{"formula": "NbW₃Se₆Te₂", "sg": "Pm", "case": "-0.8% uniaxial strain along [010]", "xc": "PBE+D3(BJ)", "volume per atom [Å3/atom]": 21.1}
{"formula": "InGa₄AlP₆", "sg": "R3", "xc": "r2SCAN+D4", "CBM effective mass [m_e]": 0.17}
{"formula": "Co₃RuSiGe", "sg": "Pm", "xc": "SevenNet-0 (machine-learned potential)", "lowest optical phonon frequency at Γ (imaginary shown as negative) [cm⁻¹]": 64.25}
{"formula": "ZrFe4Al8", "sg": "I4/mmm", "case": "no spin", "xc": "WC", "remark": "doubtful: the average over energy may be far from the value at the Fermi level itself, and can even change the other way", "N(E) within ~0.4 eV of EF [states/eV per atom]": 0.957}
{"formula": "ordered Ga₀.₅Al₀.₅N", "sg": "P3m1", "case": "+2.4% biaxial strain in the (0001) plane", "xc": "PBEsol", "lowest optical phonon frequency at Γ (imaginary shown as negative) [cm⁻¹]": 121.4, "orientationally averaged electronic relative permittivity εr,∞": 5.260, "long-wavelength refractive index n∞ averaged over polarisation directions": 2.293, "birefringence (ne − no)": 0.013, "measured": "Ga0.5Al0.5N (alloy, P63mc): electronic permittivity = 4.4 (film, in the basal plane, infrared ellipsometry)"}
{"formula": "YNi2B2C", "sg": "I4/mmm", "xc": "PBEsol", "N(E) within ~0.2 eV of EF [states/eV per atom]": 0.467, "Drude ħω_p (rms average over x, y and z) [eV]": 4.582, "ab-plane unscreened plasma frequency [eV]": 4.832, "ħω_p,c [eV]": 4.037, "direction-averaged ρλ [10⁻¹⁶ Ω m²]": 10.27, "bulk resistivity × MFP, basal plane [10⁻¹⁶ Ω m²]": 9.265, "measured": "plasma energy = 4.25 eV (by reflectance and electron energy loss)"}
{"formula": "ordered SnS₀.₅Te₀.₅", "sg": "Cm", "xc": "PBEsol", "crystal density [g/cc]": 6.075, "nearest-neighbor distance averaged over all atoms [Å]": 2.909, "a-axis length [Å]": 7.389, "length of lattice vector b [Å]": 4.265, "c-axis lattice parameter [Å]": 7.316, "β angle of the conventional unit cell [°]": 109.7}
{"formula": "zinc silicon nitride (ZnSiN₂)", "sg": "R3m", "xc": "PBE", "compression modulus [GPa]": 168}
{"formula": "matlockite-type SrFBr", "sg": "P4/nmm", "case": "-3% uniaxial strain along [110], other dimensions held", "xc": "HSE06", "computed lowest direct bandgap [eV]": 6.460}
{"formula": "2H-tungsten disulfide", "sg": "P6₃/mmc", "xc": "PET-MAD-S 1.6 (machine-learned potential)", "remark": "doubtful: it includes the strain energy of another functional's geometry", "E_f [eV/atom]": -0.94, "measured": "formation enthalpy = -259.4 kJ/mol (thermochemical tables)"}
{"formula": "Y₂MnNiPb₂", "sg": "P4̄m2", "xc": "PET-OMat-S (machine-learned potential)", "compression modulus [GPa]": 69}
{"formula": "Ba₂RuMnBi₄", "sg": "I4̄m2", "case": "+1.5% biaxial strain in the (001) plane", "xc": "r2SCAN", "remark": "doubtful", "computed electronic band gap [eV]": 0.00}
{"formula": "Ti₂TaPd₃Ge₃", "sg": "Amm2", "case": "+3% biaxial strain in the (100) plane", "xc": "r2SCAN", "volume per atom [Å3/atom]": 16.0}
{"formula": "1T-tin disulfide", "case": "+0.5% biaxial strain in the (0001) plane", "xc": "GW (G0W0 from PBE)", "computed lowest direct bandgap [eV]": 2.412, "measured": "unstrained SnS2 (P-3m1): smallest direct gap = 2.88 eV (optical measurement)"}
{"formula": "InGa₄P₃As₂", "sg": "R3m", "case": "+3% uniaxial strain along [0001]", "xc": "PET-OMAD-S (machine-learned potential)", "ΔE vs. the undeformed cell [meV per atom]": 7.590, "uniaxial stress (+ tensile, − compressive) [GPa]": 3.641}
{"formula": "γ′-trinickel aluminide", "sg": "Pm3̄m", "case": "+1.6% uniaxial strain along [001]", "xc": "PBEsol", "crystal density [g/cc]": 7.709, "nearest-neighbor distance averaged over all atoms [Å]": 2.473, "distance from aluminum to the closest atom in its first coordination shell [Å]": 2.473, "maximum distance from Al to its first-shell neighbors [Å]": 2.501, "average strain perpendicular to the loading direction [%]": -0.602, "measured": "unstrained Ni3Al (Pm-3m): density = 7.5 g/cm³"}
{"formula": "zinc-blende InAs", "sg": "F-43m", "case": "-3% biaxial strain in the (001) plane, other dimensions held", "xc": "PBE+D3(BJ)", "ΔE vs. the undeformed cell [meV per atom]": 20.47, "average of the two in-plane principal stresses (tension taken as positive) [GPa]": -4.098}
{"formula": "ordered GaP₀.₅Sb₀.₅", "sg": "R3m", "xc": "PBE", "a-axis length [Å]": 4.149, "c-axis lattice parameter [Å]": 40.70, "crystal density [g/cc]": 4.797, "nearest-neighbor distance averaged over all atoms [Å]": 2.481, "distance from gallium to the closest atom in its first coordination shell [Å]": 2.374, "maximum distance from Ga to its first-shell neighbors [Å]": 2.693}
{"formula": "InGa3P4", "sg": "P-4m2", "xc": "PBEsol", "E_f [eV/atom]": -0.34}
{"formula": "MgIr6Ga6", "sg": "P6/mmm", "case": "at 16 GPa", "xc": "SCAN", "N(E) within ~0.4 eV of EF [states/eV per atom]": 0.575}
{"formula": "AuCuCl₂", "sg": "P4/mmm", "case": "on the lattice of AgCuCl2", "xc": "AM05", "average electron speed at the Fermi level [10⁵ m/s]": 3.566}
{"formula": "Li₂ScYS₄", "sg": "C2/m", "case": "on the lattice of Li2ScBiS4", "xc": "r2SCAN", "computed lowest direct bandgap [eV]": 2.328}
{"formula": "WSeTe", "sg": "P3̄m1", "xc": "r2SCAN+rVV10", "computed electronic band gap [eV]": 0.78}
{"formula": "In₂Ga₃AlN₆", "sg": "P3m1", "case": "-0.8% biaxial strain in the (11-20) plane", "xc": "PBE", "CBM effective mass [m_e]": 0.11}